Calculations on InGaS<sub>2</sub> (P-6m2) (+4.5% biaxial strain in the (0001) plane, other dimensions held) with r2SCAN+rVV10 (remark: without LO-TO splitting) yield a highest-frequency Γ mode without LO–TO splitting of 311 cm⁻¹. With PBE+D3(BJ), we obtain for InGa<sub>3</sub>Te<sub>4</sub> (P3m1) a compression modulus of 26 GPa. Calculations on Ni (+1.5% biaxial strain in the (001) plane, other dimensions held) with SevenNet-0 (machine-learned potential) yield a strain energy E<sub>s</sub> of 7.047 meV atom⁻¹ and a mean biaxial stress (tension positive) of 6.733 GPa. With vdW-DF-cx, we obtain for KSrCO3F (P-6m2) (on the lattice of KCaCO3F) a calculated band gap of 4.50 eV. In the lab, unstrained KSrCO3F (P-6m2) shows an optical gap of 6.36 eV (single crystal, UV transmission cut-off wavelength). Calculations on CuInTe<sub>2</sub> (R3m) with PET-MAD-S 1.6 (machine-learned potential) yield an average volume per atom of 30.1 Å³ per atom. When CuInTe2 (I-42d) is measured, the volume is 29.33 Å³/atom (diffraction). With DFT (PBEsol), we obtain for In<sub>4</sub>Al<sub>2</sub>P<sub>3</sub>Sb<sub>3</sub> (Cm) an average volume per atom of 27.8 Å³ per atom. Calculations on SiGe (Cm) (+1.5% uniaxial strain along [100]) with Tersoff (force field) yield an average volume per atom of 21.5 Å³ per atom. Calculations on L10 NiFe with DFT (PBE) yield a DOS within ~0.2 eV of E<sub>F</sub> of 0.632 states/eV per atom, a mean magnitude of the group velocity on the Fermi surface of 4.527 10⁵ m/s, a spin polarization P close to the Fermi level of -46.93 %, a Voigt–Reuss–Hill shear modulus of 88.42 GPa, a Hill Young's modulus E<sub>H</sub> of 228.9 GPa and a c<sub>11</sub> of 349.2 GPa. With PBE+D3(BJ), we obtain for W<sub>2</sub>MoReS<sub>8</sub> (P-6m2) (-2% biaxial strain in the (0001) plane) an average volume per atom of 16.7 Å³ per atom. Calculations on PdCo2Ni (Pmm2) with vdW-DF-C09 yield a magnetic moment per atom of 1.13 Bohr magnetons per atom. Calculations on MnNiP (P-62m) (-1.6% biaxial strain in the (0001) plane) with DFT (PBE) yield a lattice strain Δd/d<sub>0</sub> of the (0001) planes of 1.604 %. With DFT (r2SCAN), we obtain for BiOBr (Pnma) (+1.5% biaxial strain in the (001) plane) a calculated lowest direct band-gap energy E<sub>dir</sub> of 3.312 eV. Experiment gives unstrained BiOBr (P4/nmm) a smallest direct gap of 3.0 eV (293 K, optical absorption). With EAM (force field), we obtain for TiW (Cmmm) (-1.5% uniaxial strain along [010]) an average volume per atom of 16.7 Å³ per atom. With DFT (r2SCAN), we obtain for Mo<sub>5</sub>B<sub>2</sub>Si (T2) a calculated band gap of 0.00 eV. Experimentally, it has a band gap of 0 eV (Mo5SiB2 type (T2 phase), a metal, no gap). Calculations on Pd<sub>3</sub>Co<sub>3</sub>Si<sub>2</sub> (Pmmm) with SevenNet-l3i5 (machine-learned potential) yield a Voigt–Reuss–Hill shear modulus of 62.33 GPa and a Hill Young's modulus E<sub>H</sub> of 168.0 GPa. Calculations on Li<sub>4</sub>ZnCd<sub>3</sub>As<sub>4</sub> (P-43m) (at 6 GPa) with DFT (PBE) yield a hole eff. mass (directional harmonic avg.) of 0.095 m_0.